Computed values

* tetragonal Ga2ZnCuSr in I-4m2: PET-OMAD-S (machine-learned potential) energy of formation -0.33 eV per atom
* trigonal Ni2LaBaP2 in P-3m1: DFT-r2SCAN lowest optical phonon at the zone centre (negative if imaginary) 74.30 cm⁻¹
* trigonal ordered Hf0.5Ti1.5SiC3 in P3m1, -1.5% biaxial strain in the (0001) plane: PET-OMat-S (machine-learned potential) energy relative to the unstrained cell 5.605 meV/atom, mean in-plane stress, positive in tension -4.780 GPa
* MoZn2Al in P4/mmm, +3% shear strain between [100] and [001]: HISS density of states within about 0.2 eV of the Fermi level 0.330 states/eV per atom, mean Fermi velocity 6.030 10⁵ m/s, energy relative to the unstrained cell 4.950 meV/atom, shear stress 3.717 GPa
* monoclinic SnAg4Au in C2/m: DFT-r2SCAN density of states within about 0.2 eV of the Fermi level 0.260 states/eV per atom
* orthorhombic Ge8SiC in Imm2, -2.4% biaxial strain in the (001) plane: PET-OMAD-S (machine-learned potential) lowest optical phonon at the zone centre (negative if imaginary) 55.54 cm⁻¹
* spinel Mg2GeO4: BLYP (remark: without LO-TO splitting) top optical phonon 700 cm⁻¹ [expt.: highest zone-centre phonon 777 cm⁻¹ (powder, Raman)]
* tetragonal AlMoNb4 in P4/mmm: PET-MAD-S 1.6 (machine-learned potential) volume 17.4 Å³ per atom
* beta-PtO2 in Pnnm: DFT-HSE06 longest distance from O to its first shell of neighbours 1.997 Å
* orthorhombic CsO in Cmce, +1.5% uniaxial strain along [010]: GAM volume 28.5 Å³ per atom [expt.: unstrained CsO (Immm): volume 26.11 Å³/atom (diffraction)]
* tetragonal ordered Sn0.8Ge0.1Si0.1 in I-4: DFT-PBEsol density of states within about 0.4 eV of the Fermi level 0.068 states/eV per atom, shear modulus (Hill average) 26.05 GPa, Young's modulus (Hill average) 65.92 GPa, elastic constant C11 76.69 GPa, elastic constant C12 28.97 GPa, elastic constant C13 34.55 GPa
* HfCuSiP in P4/nmm: r2SCAN+rVV10 volume 14.8 Å³ per atom
* triclinic WTlLu5O12 in P1: DFT-PBEsol bulk modulus 151 GPa
* B2 InRh, -3% biaxial strain in the (001) plane: DFT-HSE06 lowest optical phonon at the zone centre (negative if imaginary) 170.2 cm⁻¹
* rhombohedral Zn2Pb2CdSe5 in R3m, on the lattice of CdHg2Zn2Se5: SevenNet-l3i5 (machine-learned potential) lowest optical phonon at the zone centre (negative if imaginary) -28.81 cm⁻¹
* SbSeCl in C2/m: MACE-MPA-0+D3(BJ) (machine-learned potential) volume 28.7 Å³ per atom
* Hf2ZrGeO8 in I-42m: HSE06+BSE binding energy of the lowest direct exciton 0.736 eV, energy of the lowest bright exciton 5.377 eV, refractive index at 589 nm with excitons 2.184
* zinc-blende BiIn: PET-OMAD-S (machine-learned potential) bulk modulus 35 GPa
* chalcopyrite SnZnSb2, +1.5% biaxial strain in the (110) plane: SevenNet-0+D3(BJ) (machine-learned potential) volume 31.5 Å³ per atom
* tetragonal MgBa2S2I2 in I4/mmm: DFT-PBEsol bulk modulus 36 GPa
* hexagonal AlPd2Y in P6_3/mmc, at 6 GPa: DFT-r2SCAN change in volume -4.691 %
* CsCN in Pmmn: optB88-vdW volume 30.3 Å³ per atom
* tetragonal Au2RhTa in P4/mmm: DFT-PBEsol lowest optical phonon at the zone centre (negative if imaginary) 40.08 cm⁻¹
* CsLiHgTe2 in Cmme: DFT-PBEsol mean electronic relative permittivity 5.937, long-wavelength refractive index (mean over directions) 2.437